DFT results

| formula | symmetry | case | method | calculated VBM–CBM gap [eV] | experimental value |
|---|---|---|---|---|---|
| Al3InN3As | R3m | +0.75% biaxial strain in the (0001) plane | HSE12s+SOC | 0.00 | - |
| BaS3 | P-42_1m | +1% biaxial strain in the (001) plane | GGA-PBEsol | 1.31 | BaS3 (P-421m): band gap = 2.51 eV (nanostructure, diffuse reflectance) |